Calculated properties

| Crystal | Space group | Case | Theory | Remark | Result | experiment |
|---|---|---|---|---|---|---|
| Mn$_{2}$OSe | R-3m | - | PBEsol | - | cell parameter a 3.298 Å; c 16.84 Å; calculated density 6.432 g/cm3; average nearest-neighbor distance 2.286 Å | - |
| TaPtS4 | P2/m | at 1 GPa | PBE+D3(BJ) | - | distance from Ta to its farthest first-shell neighbor 2.476 Å; volume strain ε$_{V}$ -2.387 % | - |
| ordered PbHf$_{0.5}$Ti$_{0.5}$O$_{3}$ | I4mm | - | HSE03 | - | computed smallest direct gap 3.661 eV | - |
| Ge2BiSbTe5 | P3m1 | - | r²SCAN | doubtful: it includes the strain energy of another functional's geometry | formation enthalpy -0.10 eV atom⁻¹ | - |
| silica | P2$_{1}$3 | - | r2SCAN+rVV10 | - | computed smallest direct gap 6.420 eV | SiO2 (P42/mnm): optical gap 8.75 eV (single crystal, 290 K, optical absorption threshold) |
| SnIn$_{2}$Te$_{4}$ | - | 2D slab, in the SnSc$_{2}$Te$_{4}$ lattice | PBE | without LO-TO splitting | maximum zone-center phonon frequency (no LO-TO splitting) 157 cm-1 | - |
| beta-germanium nitride | - | under biaxial strain of +3% in the (0001) plane | r²SCAN | - | electron band mass 0.22 m₀ | - |
| TiMo | Pm-3m | - | PBEsol | doubtful: it includes the strain energy of another functional's geometry | formation enthalpy -0.04 eV atom⁻¹ | - |